Computed values

r2SCAN predicts that SnSiGe2 in P3m1 has a unit-cell parameter a of 4.108 Å, a cell parameter along the c axis of 6.819 Å, a density of 4.867 g/cc, a nearest-neighbor distance averaged over all atoms of 2.499 Å, a shortest Ge–X distance (X in the first shell) of 2.468 Å and a longest center-to-vertex distance in the Ge coordination polyhedron of 2.574 Å.
HSE06 predicts that ScSrPO in Pmc2_1 has a formation energy from the elements of -2.24 eV per atom.
r2SCAN+SOC predicts that In5N2P2As in R3m has an electronic density of states near the Fermi level (within about 0.2 eV) of 0.071 states/eV per atom.
PBEsol gives Zn3PdY3Si2 in P-62m a volume per atom of 18.6 Å³ per atom.
r2SCAN gives ordered Hf0.25Zr0.75Pd2 in Immm a formation energy from the elements of -0.80 eV per atom.
PBEsol gives Co6RuFe2La3 in C2/m (remark: doubtful: it relaxed to a cell whose proportions differ from the given one's by over 8%) an electronic density of states near the Fermi level (within about 0.4 eV) of 1.069 states/eV per atom, a spin polarisation of the electronic states near the Fermi level of -32.13 %, a polycrystalline shear modulus in the Voigt-Reuss-Hill approximation of 42.52 GPa, a VRH Young's modulus of 113.0 GPa, a maximum phonon frequency at Γ (simulation cell) of 295.1 cm-1 and a largest local magnetic moment (spin contribution) of 1.869 μB.
LDA gives B5P3Sb2 in R3m ((0001) biaxial strain, ε = +3%) a volume per atom of 14.6 Å³ per atom.
HSE06 predicts that W3Nb2Ta in Amm2 has an electronic density of states near the Fermi level (within about 0.2 eV) of 0.598 states/eV per atom.
HSE06+D3(BJ) predicts that bismuth oxide iodide in C2/m has a volume per atom of 24.9 Å³ per atom. In experiments on BiOI (P4/nmm), the volume is 24.34 Å³/atom (295 K, diffraction).
mBEEF predicts that Au4K2Rb4BrCl in Imm2 has an effective mass of electrons of 0.43 m_0.
HSE06 gives Ba2PdH4 in I4/mmm a formation energy from the elements of -0.62 eV per atom.
PBEsol predicts that Sn3PbS4 in Cmmm has a compression modulus of 61 GPa.
optPBE-vdW gives Al2Co in I4/mmm an electronic density of states near the Fermi level (within about 0.2 eV) of 0.538 states/eV per atom, a mean Fermi velocity ⟨vF⟩ of 2.980 10⁵ m/s, a polycrystalline shear modulus in the Voigt-Reuss-Hill approximation of 60.32 GPa, a VRH Young's modulus of 157.9 GPa, a C11 of 163.9 GPa and a C12 of 141.7 GPa.
HSE06 gives Pt4Zn3Nb in I4/mmm a formation energy from the elements of -0.58 eV per atom.
sX-LDA gives HgCdSeTe in Pm (uniaxially strained by -1.6% along [001]) a calculated E_gap of 0.27 eV.
r2SCAN gives MoLuO4Br in P-1 (uniaxially strained by +1.6% along [001]) an E_strained − E_unstrained of 1.372 meV atom⁻¹ and a uniaxial stress (+ tensile, − compressive) of 1.592 GPa.